{"formula": "Na3Bi", "sg": "Fm-3m", "case": "(110) surface, 16.1 Å film", "xc": "LDA", "E_vac − E_F [eV]": 2.99}
{"formula": "Ti₂Cu", "sg": "No. 139", "case": "(100) facet, film thickness 7.2 Å", "xc": "PBEsol", "E_vac − E_F [eV]": 3.58}
{"formula": "TaW2", "case": "(001) film, about 14 Å thick ({110} on the underlying cubic axes), with Re for the outermost W", "xc": "AM05", "E_vac − E_F [eV]": 4.27}
{"formula": "zinc-blende GaBi", "sg": "F-43m", "case": "(110) surface, 11.2 Å film", "xc": "PBE", "E_vac − E_F [eV]": 4.04}
{"formula": "γ-MoC", "case": "(11-20) facet, film thickness 5.8 Å", "expt.": "MoC (phase not stated): work function 3.8 eV", "xc": "r2SCAN", "E_vac − E_F [eV]": 4.27}
{"formula": "AuCuSb", "sg": "No. 25", "case": "(010) facet, film thickness 6.3 Å", "xc": "PBEsol", "E_vac − E_F [eV]": 4.66}
{"formula": "C", "sg": "No. 69", "case": "freestanding sheet, 3L", "expt.": "C (P63/mmc): work function 4.8 eV (film, 7 layers, Kelvin probe force microscopy in ultra-high vacuum)", "xc": "LDA", "E_vac − E_F [eV]": 4.67}
{"formula": "CoAu", "sg": "No. 123", "case": "(110) facet, film thickness 3.9 Å", "xc": "PBE", "E_vac − E_F [eV]": 5.07}
{"formula": "CaMnBi₂", "sg": "No. 129", "case": "(100) facet, film thickness 6.8 Å", "xc": "r2SCAN", "remark": "not the ground state; doubtful", "E_vac − E_F [eV]": 3.78}
{"formula": "Ba₂AlSb", "case": "(010)-oriented film, roughly 10 angstroms thick, using the ordered phase's crystallographic axes, outermost antimony atoms replaced by bismuth", "xc": "PBEsol", "E_vac − E_F [eV]": 2.90}
{"formula": "α-Nb₂C", "sg": "No. 62", "case": "(100) facet, film thickness 10.9 Å", "xc": "PBE", "E_vac − E_F [eV]": 3.33}
{"formula": "Pt2Mo-type VNi2", "sg": "Immm", "case": "(001) surface, 7.5 Å film", "xc": "PBEsol", "E_vac − E_F [eV]": 5.02}
{"formula": "W₅Mo₂", "sg": "No. 12", "case": "(001) facet, film thickness 5.3 Å", "xc": "optB88-vdW", "E_vac − E_F [eV]": 3.50}
{"formula": "WP₂", "sg": "No. 12", "case": "(100) facet, film thickness 14.9 Å", "xc": "PBE", "E_vac − E_F [eV]": 4.64}
{"formula": "TlAuP₂", "sg": "No. 160", "case": "(11-20) facet, film thickness 4.0 Å", "xc": "r2SCAN", "E_vac − E_F [eV]": 5.17}
{"formula": "CoRu", "sg": "No. 166", "case": "(11-20) facet, film thickness 6.4 Å", "xc": "LDA", "E_vac − E_F [eV]": 4.58}